r2SCAN meta-GGA predicts that tetragonal Li4Au2CdAl (P-4m2) has a cell volume per atom of 15.7 A^3/atom. r2SCAN meta-GGA predicts that orthorhombic PdGa2 (Cmce) has a cell volume per atom of 16.8 A^3/atom. r2SCAN meta-GGA gives MgZr7H16 (Fm-3m) a cell volume per atom of 9.1 A^3/atom. r2SCAN+rVV10 gives rhombohedral SrMg3I8 (R-3m) a cell volume per atom of 37.3 A^3/atom. When Li2ZnGe (F-43m) is measured, the volume is 14.28 Å³/atom (diffraction). r2SCAN meta-GGA gives cubic Li2ZnGe (F-43m) a cell volume per atom of 14.2 A^3/atom. r2SCAN meta-GGA predicts that orthorhombic BaPd2Si (Pnma) has a cell volume per atom of 23.2 A^3/atom. r2SCAN meta-GGA predicts that tetragonal YZnGa3 (I4mm) has a cell volume per atom of 18.5 A^3/atom. r2SCAN meta-GGA predicts that Eu5Pt2 (C2/c) has a cell volume per atom of 30.9 A^3/atom.